rhombohedral ZrTaCSi (R3m) by PET-OMat-S (machine-learned potential) -> V/N 15.1 Å3/atom
trigonal GeBi3SbTe7 (P3m1) by rev-vdW-DF2 -> V/N 32.9 Å3/atom
rorisite (CaFCl) (P4/nmm), +1.2% biaxial strain in the (100) plane by r²SCAN -> V/N 17.4 Å3/atom; vs experiment: unstrained CaFCl (P4/nmm): volume 17.23 Å³/atom (diffraction)
tetragonal Cd2TeSe (P-4m2), (001) plane strained biaxially by -1.5% by CHGNet 0.3.0 (machine-learned potential) -> V/N 32.8 Å3/atom